First-principles data

Formula	Space group	Method	Remark	Result	observed
Bi5SbSe4Te5	Cm	r²SCAN+D4	doubtful: it includes the strain energy of another functional's geometry	formation energy -0.30 eV/atom	-
NbO4V	Cmmm	LDA	-	net magnetic moment 0.29 μB/atom	-
HfSiO4	Ima2	r²SCAN	-	computed smallest direct gap 5.050 eV	-
RuCoPdSi6	Imm2	SevenNet-l3i5 (machine-learned potential)	doubtful: it relaxed to a cell whose proportions differ from the given one's by over 8%	formation energy -0.41 eV/atom	-
GaIn4As5	Cm	PET-OMAD-S (machine-learned potential)	-	shear modulus (Hill average) 25.94 GPa; Young's modulus (Hill average) 67.00 GPa; Poisson's ratio (Hill average) 0.291; Vickers hardness (empirical estimate) 3.917 GPa; longitudinal speed of sound in a polycrystal 3.989 km/s; transverse speed of sound in a polycrystal 2.164 km/s	-
InNa2Sn	P63/mmc	PBE	-	density 3.894 g/cm³; mean distance to the nearest neighbour 3.155 Å; lattice constant a 5.246 Å; lattice constant c 10.00 Å; mean distance from the In site to its 3 nearest neighbours 3.029 Å	-
GaAlS3	Cc	r²SCAN	-	lattice constant a 11.26 Å; lattice constant b 6.465 Å; lattice constant c 7.032 Å; density 2.929 g/cm³; mean distance to the nearest neighbour 2.230 Å; β of the conventional cell 121.3 °	-
delta-AuSn	-	rSCAN	doubtful: it includes the strain energy of another functional's geometry	formation energy -0.13 eV/atom	formation enthalpy -30.5 kJ/mol, or -0.158 eV per atom (at 273 K, by metal solution calorimetry)